Calculated properties

Cd2ZnTe3 [Imm2], -2% biaxial strain in the (010) plane / PW91 / electron effective mass m*: 0.07 mₑ
cubic Ba$_2$PSbSe$_6$ [Fm$\bar{3}$m], using the Ba$_2$PSbS$_6$ cell parameters / LDA / electronic density of states near the Fermi level (within about 0.2 eV): 0.454 states/eV per atom
SnGe5Se6 [Pm], +1% biaxial strain in the (001) plane, other dimensions held / PBEsol / average nearest-neighbor distance: 2.672 Å / min. Se–1NN distance: 2.641 Å / longest Se–neighbour distance in the first coordination sphere: 3.114 Å
AlB2-type scandium diboride / rev-vdW-DF2 / electronic density of states near the Fermi level (within about 0.2 eV): 0.309 states/eV per atom / mean Fermi velocity ⟨v$_F$⟩: 5.935 10⁵ m/s / Hill shear modulus: 196.5 GPa / modulus of elasticity (Hill average): 439.7 GPa / C11: 495.5 GPa / C12: 46.97 GPa [measured: Young's modulus 480 GPa (experiment quoted from Levchenko et al.)]
tetragonal niobium phosphide [I4$_1$md] / PET-OMat-S+D3(BJ) (machine-learned potential) / cell volume per atom: 15.6 A^3/atom
TaSbSe5 [I4mm] / LDA / electronic density of states near the Fermi level (within about 0.2 eV): 0.435 states/eV per atom
MoWTe$_4$, two-dimensional structure / PBEsol / density of states at the Fermi level: 0.189 states/eV per atom
orthorhombic Ag$_2$AuI$_3$ [Cmcm] / PBEsol / enthalpy of formation: -0.23 eV/atom
trigonal ZnMgSSe [P3m1] / PET-MAD-S 1.6 (machine-learned potential) / C44: 19.99 GPa / Hill-averaged Poisson ratio: 0.321 / longitudinal wave velocity of the polycrystalline aggregate: 5.005 km s⁻¹ / shear sound speed (polycrystalline): 2.570 km s⁻¹ / Debye characteristic temperature from elastic data: 302.4 K
CoPt [Imm2] / PBEsol / electronic density of states near the Fermi level (within about 0.2 eV): 1.084 states/eV per atom / spin polarization near the Fermi level: -56.69 % / largest local spin magnetic moment μ$_{spin}$: 1.882 Bohr magnetons [measured: CoPt (CuAuI type, P4/mmm): ordered moment 1.6 μB (for Co, atomically ordered)]
luzonite-type AlGa$_3$As$_4$, +1.2% isotropic strain within the (001) plane / r2SCAN / electron effective mass m*: 0.07 mₑ
hexagonal zinc tin nitride [P$\bar{6}$m2] / PBE+D3(BJ) / density: 6.659 g cm⁻³ / average nearest-neighbor distance: 2.030 Å / lattice parameter along the a axis: 3.517 Å / unit cell dimension c: 4.939 Å / Sn-site bond length averaged over the 3 nearest neighbours: 2.030 Å
tetragonal Al$_3$RhRu$_5$Ti$_3$ [P4mm], +4.5% uniaxial deformation along [100], cell otherwise fixed / PBE / electronic density of states near the Fermi level (within about 0.4 eV): 0.468 states/eV per atom / strain energy E$_s$: 28.09 meV atom⁻¹ / uniaxial stress (tension positive): 13.88 GPa
monoclinic Sn$_4$S$_7$Se [Pm] / LDA (remark: doubtful) / electron effective mass m*: 0.33 mₑ
hexagonal Al$_3$Nb$_3$C$_5$ [P6$_3$/mmc] / PET-MAD-S 1.6 (machine-learned potential) (remark: without LO-TO splitting) / maximum zone-center phonon frequency (no LO-TO splitting): 871 1/cm
zincblende zinc(II) sulfide [F$\bar{4}$3m] / GW (G₀W₀@PBE) / theoretical minimum direct band gap: 3.335 eV [measured: band gap 3.54 eV (β, 300 K)]
orthorhombic bismuth niobate [Cmmm] / PBE+rVV10L / electron effective mass m*: 0.51 mₑ
orthorhombic Sn$_2$CuAu [Pnnm], uniaxial strain ε = +2% along [001] / PBE / longest Au–neighbour distance in the first coordination sphere: 2.880 Å / average transverse strain: -0.698 %
hexagonal Zr$_2$SiO$_3$ [P$\bar{6}$m2] / PBE / enthalpy of formation: -1.86 eV/atom
orthorhombic NbTa$_2$VC$_4$ [Pmm2], uniaxial strain ε = -2.25% along [100] / r2SCAN+rVV10 / cell volume per atom: 10.6 A^3/atom
tetragonal lutetium tantalate [P$\bar{4}$m2], at a pressure of 15 GPa / PET-OMAD-S+D3(BJ) (machine-learned potential) (remark: doubtful; without LO-TO splitting) / maximum zone-center phonon frequency (no LO-TO splitting): 732 1/cm
monoclinic Sn$_8$Cu$_5$Au$_3$ [Pm] / BLYP / electronic density of states near the Fermi level (within about 0.4 eV): 0.324 states/eV per atom
beta-cristobalite SiO2 [I-42d], +1% biaxial strain in the (001) plane / PBE / static dielectric constant ε$_0$: 3.9 [measured: unstrained SiO2 (amorphous, fused quartz): static permittivity 3.78 (at 1 kHz)]
rhombohedral Ta$_2$Si$_3$C$_5$ [R3m] / PET-OMat-S (machine-learned potential) (remark: without LO-TO splitting) / maximum zone-center phonon frequency (no LO-TO splitting): 805 1/cm